DFT results

Ti2Co4AgAl (Cmmm), (100) surface, 9.1 Å film by DFT-PBE => work function 4.18 eV
skutterudite LaOs₄P₁₂, As_P defect, 1 in every 24 substituted by TPSS (remark: doubtful: it includes the strain energy of another functional's geometry) => substitution energy 0.50 eV
ScGaAl2O6 (Cm) by DFT-PBEsol => volume 10.6 Å³/atom
Sc3YAl2N6 (C2) by PBE0 => computed widest gap near the Fermi level 2.711 eV, computed gap between filled and empty levels 2.711 eV
trigonal Be₂GaTi₃ (P-3m1), (10-10) surface, 11.0 Å thick film by DFT-PBEsol => surface energy 2.28 J/m2
SrS, film, in (110) orientation,, ca. 8 Å thick, outermost strontium exchanged for tin by SCAN => electron affinity 4.17 eV
cubic BaTiO₃ (Pm-3m) by DFT-PBE => volume 13.0 Å³/atom; vs observed: volume 12.86 Å³/atom (diffraction)
LaCuAl3 (I4mm), (100) surface, 10.6 Å film by DFT-PBEsol => surface energy 1.43 J/m2
Al, (311) surface, 8.5 Å thick film by DFT-PBEsol => density of states within about 0.2 eV of the Fermi level 0.454 states/eV per atom
trigonal HfZrNbN₃ (P3m1), (11-20) surface, 4.8 Å thick film by DFT-r2SCAN => work function 3.50 eV
trigonal Pt₃TeSe₅ (P3m1) by DFT-r2SCAN => density of states within about 0.4 eV of the Fermi level 0.284 states/eV per atom
Mg5S3Se2 (Cm), (010) surface, 8.2 Å film by DFT-PBE (remark: doubtful: it includes the strain energy of another functional's geometry) => surface energy 0.51 J/m2
β-HgS (F-43m), (110) surface, 16.6 Å film by Stillinger-Weber (force field) => surface energy 0.66 J/m2
TiO2, (100) film, about 12 Å thick, with Se for the outermost O by HSEsol => computed smallest direct gap 2.522 eV
MnBiRu2O6 (R3) by CHGNet 0.3.0 (machine-learned potential) (remark: doubtful: it relaxed to a cell whose proportions differ from the given one's by over 8%) => elastic constant C44 27.42 GPa, highest zone-centre vibration of the computed cell 502.1 cm⁻¹, Poisson's ratio (Hill average) 0.407, longitudinal speed of sound in a polycrystal 4.611 km/s, transverse speed of sound in a polycrystal 1.829 km/s, elastic Debye temperature 269.9 K
alpha-cristobalite SiO₂ (P4₁2₁2) by DFT-r2SCAN => computed band gap 6.37 eV; vs observed: SiO2 (quartz, P3121): band gap 9.0 eV (approximate)
monoclinic Si₅C₃Ge₂ (C2) by DFT-PBEsol (remark: doubtful) => hole mass (harmonic mean over directions) 0.488 m_e
TaNbW2S2O6 (Cm) by DFT-PBEsol => volume 13.0 Å³/atom
tetragonal ordered Hf₀.₅Zr₀.₅SiO₄ (I-4m2) by DFT-PBEsol => computed widest gap near the Fermi level 4.641 eV, computed gap between filled and empty levels 4.641 eV
orthorhombic ZrAs₂ (Pnma), (010) surface, 7.3 Å thick film by DFT (LDA) (remark: doubtful) => density of states within about 0.2 eV of the Fermi level 0.312 states/eV per atom
trigonal ordered Ga₀.₅Al₀.₅N (P3m1), Mg_Al defect, 1 in every 9 substituted by HSE06+D3(BJ) (remark: doubtful) => net spin moment of the cell 0.250 μB, largest spin moment on one atom 0.065 μB
cubic perovskite BaNbO₃ by DFT-r2SCAN => bulk modulus 185 GPa
monoclinic HfGe₂Si₃N₈ (Cm) by PET-OMat-S (machine-learned potential) => shear modulus (Hill average) 158.5 GPa, Young's modulus (Hill average) 383.5 GPa, highest zone-centre vibration of the computed cell 880.8 cm⁻¹, Poisson's ratio (Hill average) 0.210, longitudinal speed of sound in a polycrystal 8.342 km/s, transverse speed of sound in a polycrystal 5.056 km/s
tetragonal RhCuAl₄ (I422), Zn_Al defect, 1 in every 16 substituted by MS2 (remark: doubtful: it includes the strain energy of another functional's geometry) => substitution energy 0.55 eV
Al₄C₂Si, film, in (11-20) orientation,, approximately 7 Å thick, indexed in the unit cell of the ordered structure by PBE+D3(BJ) => computed band gap 0.30 eV
trigonal CrMnTe₂ (P-3m1), (11-20) surface, 8.2 Å thick film by DFT (LDA) => net magnetic moment 1.91 μB/atom
orthorhombic Ti₃MoCo₂ (Fmm2), (110) surface, 8.6 Å thick film by EAM (force field) => surface energy 1.77 J/m2
HfSnS4 (Cm) by PBE+D3(BJ) => lattice constant a 6.298 Å, lattice constant b 3.638 Å, lattice constant c 11.70 Å, density 5.272 g/cm³, mean distance to the nearest neighbour 2.560 Å, mean distance from S to its 3 nearest neighbours 2.561 Å
rhombohedral PbSnSe₂Te (R3m), atomically thin sheet, number of layers: 1 by DFT (LDA) => computed band gap 0.00 eV
tetragonal LaCu₂Ge₂ (I4/mmm) by DFT-r2SCAN => density of states within about 0.4 eV of the Fermi level 0.262 states/eV per atom
WMoN (I41md), (110) surface, 4.5 Å film by WC (remark: doubtful: it includes the strain energy of another functional's geometry) => surface energy 3.05 J/m2
ordered NbS₀.₅Te₁.₂₅Se₀.₂₅, atomically thin sheet by PET-OMAD-S (machine-learned potential) => energy of mixing from Nb2SSe3 and Nb2STe3 as such sheets -4.907 meV/atom